Na2Zn2Al [Immm]
functional: DFT-r2SCAN
calculated band gap: 0.0 eV

La2 O5 Sn1 [P2_1/c]
functional: DFT-HSE06
calculated band gap: 3.4 eV

ZnC3O3N5H5 [Cc]
functional: an optimally tuned hybrid with spin-orbit coupling
calculated band gap: 7.8 eV

berndtite (tin disulfide) [P-3m1]
functional: DFT-HSE06
calculated band gap: 2.3 eV
observed: band gap 2.1 eV (n-type)

sodium trititanate (Na2Ti3O7) [P2_1/m]
functional: DFT-HSE06
calculated band gap: 4.8 eV
observed: optical gap 3.7 eV (pristine, undoped, UV-vis diffuse reflectance)

S3 Sb4 [Pnma]
functional: r2SCAN+D4
calculated band gap: 1.7 eV

EuTb2S4 [I-42d]
functional: DFT-HSE06
remark: 4f levels left out
calculated band gap: 1.6 eV

orthorhombic strontium zirconate [Pnma]
functional: r2SCANh
calculated band gap: 5.2 eV

Cu1 Rh2 Te4 [Fd-3m]
functional: DFT-HSE06
calculated band gap: 0.0 eV

S1 Te3 Zn4 [P-43m]
functional: DD-r2SCANH with spin-orbit coupling
calculated band gap: 2.1 eV

B3 O6 Sb1 [C2]
functional: r2SCANh
calculated band gap: 5.3 eV

Te4 V3 [C2/m]
functional: DFT-r2SCAN
calculated band gap: 0.0 eV

Ag2 Cd1 Ge1 Te4 [I-42m]
functional: DFT-HSE06
calculated band gap: 0.5 eV

Cd1 Mo1 N2 [P6_3mc]
functional: r2SCANh
calculated band gap: 0.0 eV

germanium disulfide (GeS2) [I-42d]
functional: DFT-HSE06
calculated band gap: 3.8 eV
observed: GeS2 (amorphous): optical gap 3.2 eV (298 K, approximate)

Cd1 Cu1 Er2 [Fm-3m]
functional: DFT-r2SCAN
remark: 4f levels left out
calculated band gap: 0.0 eV

In6 Mo1 O12 [R-3]
functional: DFT-HSE06
calculated band gap: 3.7 eV

Al1 Cu2 Ga1 O4 [P-3m1]
functional: DD-r2SCANH with spin-orbit coupling
calculated band gap: 3.3 eV
observed: CuAl0.5Ga0.5O2 (alloy, R-3m): band gap 2.84 eV (optical absorption)

Li1 Mg1 Mo1 O6 Y1 [P2_1]
functional: DFT-HSE06
calculated band gap: 4.2 eV

F3 In2 [P2_1/c]
functional: DFT-HSE06
calculated band gap: 2.2 eV

ZrCuSiAs-type LaZnAsO
functional: DD-RSH-CAM with spin-orbit coupling
calculated band gap: 1.5 eV
observed: band gap 1.5 eV (tetragonal ZrCuSiAs-type, quoted from earlier work)

Li4SnSe4 [Pnma]
functional: r2SCAN+rVV10
calculated band gap: 2.1 eV

Be1 Ge1 N2 [Pna2_1]
functional: G0W0 with spin-orbit coupling
calculated band gap: 5.6 eV
observed: Be1 Ge1 N2 (Pmc21): band gap 4.9 eV (powder, diffuse reflectance)

C2 Ga1 Ti4 [Cmcm]
functional: r2SCAN+rVV10
calculated band gap: 0.0 eV

CZTS (Cu2ZnSnS4) [I-4]
functional: DFT-HSE06
calculated band gap: 1.4 eV

MgGa2SiN4 [Pmn21]
functional: DD-r2SCANH with spin-orbit coupling
calculated band gap: 5.2 eV

Mn3 Zn11 [Immm]
functional: DFT-r2SCAN
calculated band gap: 0.0 eV

Co2 In1 U2 [P4/mbm]
functional: DFT-r2SCAN
calculated band gap: 0.0 eV

SnSi2O6 [C2/c]
functional: G0W0 with spin-orbit coupling
calculated band gap: 6.7 eV

cubic zinc selenide
functional: an optimally tuned hybrid with spin-orbit coupling
calculated band gap: 2.9 eV
observed: band gap 2.82 eV

alpha-zinc orthovanadate
functional: DFT-HSE06
calculated band gap: 4.3 eV
observed: band gap 2.96 eV (powder, UV-vis absorption edge with integrating sphere)

tin tungstate (SnWO4) [Pna2_1]
functional: DD-RSH-CAM with spin-orbit coupling
calculated band gap: 2.4 eV
observed: SnWO4 (β (cubic), P213): band gap 2.7 eV (direct, approximate)